Simulation summary

Formula	Symmetry	Theory	ΔE_f [eV atom⁻¹]	measured
Cd4CCl4	I4/mmm	SevenNet-l3i5 (machine-learned potential)	-0.34	-
gamma-trisilicon tetranitride	Fd-3m	DFT-PBE	-0.95	formation enthalpy -776 kJ/mol, or -1.149 eV/atom (powder, oxide melt drop solution calorimetry)
ordered PbS0.75Se0.25	Imm2	rev-vdW-DF2	-0.60	-
GeSc2Se2Te2	Imm2	PET-OMAD-S (machine-learned potential)	-0.99	-
NiPt	R-3m	DFT (LDA)	-0.02	NiPt (P4/mmm): formation enthalpy -0.096 eV/atom (298 K, calorimetry)
RuCo3PtSi10	Imm2	DFT-PBEsol	-0.52	-
GaAlNP	R3m	WC	-0.48	-
CsPbI2Br perovskite	P4/mmm	DFT (r2SCAN)	-1.40	-
MgZn2O3	Cm	RPBE	-1.74	-
Pb3HfZr2S9	Cmmm	DFT-PBEsol	-0.98	-
hexagonal trilithium antimonide	P63/mmc	DFT-PBEsol	-0.64	-
GeSi3O8	P321	SevenNet-0+D3(BJ) (machine-learned potential)	-2.54	-